DFT-HSE06 gives barium orthotellurate in P2₁/c, No. 14 a computed smallest direct gap of 5.36 eV and a computed band gap with SOC of 5.26 eV.
DFT-r2SCAN predicts that bismuth oxide in Fd3̄m, No. 227 has a computed smallest direct gap of 3.21 eV. Measurements on Bi2O3 (β, tetragonal, P-421c) find a band gap of 2.58 eV.
DFT-HSE06 predicts that marcasite-type ruthenium ditelluride has a computed smallest direct gap of 1.72 eV and a computed band gap with SOC of 0.98 eV. As measured, RuTe2 (phase not stated) has a band gap of 0.25 eV (thermal gap).
DFT-HSE06 gives Ba₃Sr(O₂)₄ in P2/c, No. 13 a computed smallest direct gap of 4.08 eV.
DFT-HSE06 gives CaYSiO₃N in Pnma, No. 62 a computed smallest direct gap of 3.74 eV.
DFT-HSE06 predicts that CsTlGa2S4 in C2/c has a computed smallest direct gap of 3.33 eV and a computed band gap with SOC of 3.15 eV.
DFT-HSE06 predicts that delafossite silver aluminate in R3̄m, No. 166 has a computed smallest direct gap of 4.15 eV and a computed band gap with SOC of 2.80 eV. In the lab, it shows an optical gap of 3.6 eV (powder, diffuse reflectance).
DFT-HSE06 predicts that GdTiTaO6 in Pna21 has a computed smallest direct gap of 4.82 eV.
DFT-HSE06 gives magnesium telluride in Pm3̄n, No. 223 a computed smallest direct gap of 3.01 eV and a computed band gap with SOC of 2.89 eV. When MgTe (phase not stated) is measured, the band gap is 3.49 eV. When MgTe (zincblende, F-43m) is measured, the band gap is 3.4 eV (direct, low temperature).
DFT-HSE06 gives SrSnF₄ in P4/nmm, No. 129 a computed smallest direct gap of 4.53 eV and a computed band gap with SOC of 4.27 eV.
DFT-HSE06 predicts that SnGe₉ in P1̄, No. 2 has a computed smallest direct gap of 0.48 eV and a computed band gap with SOC of 0.37 eV. Measurements on Ge0.9Sn0.1 (alloy, Fd-3m) find a smallest direct gap of 0.53 eV (film, 59 nm, 82 K, photovoltage spectroscopy).
HSE06+D3 gives BaTiSb₂ in I4̄2d, No. 122 a computed smallest direct gap of 0.34 eV, a ρ of 5.47 g/cm3 and an energy above the lowest-energy combination of other phases of 441 meV per atom.
DFT-HSE06 gives Rb₂BeSiTe₂Se₂ in Fdd2, No. 43 a computed smallest direct gap of 2.65 eV.
DFT-r2SCAN predicts that ScAlGeO5 in Pbam has a computed smallest direct gap of 4.39 eV.
DFT-HSE06 predicts that Ca₃AlAs₃ in Pnma, No. 62 has a computed smallest direct gap of 1.35 eV.
HSE06+D3 gives InSiTe3 in P-31m a computed smallest direct gap of 1.25 eV, a computed band gap with SOC of 0.64 eV, a ρ of 6.01 g/cm3 and an energy above the lowest-energy combination of other phases of -61 meV per atom.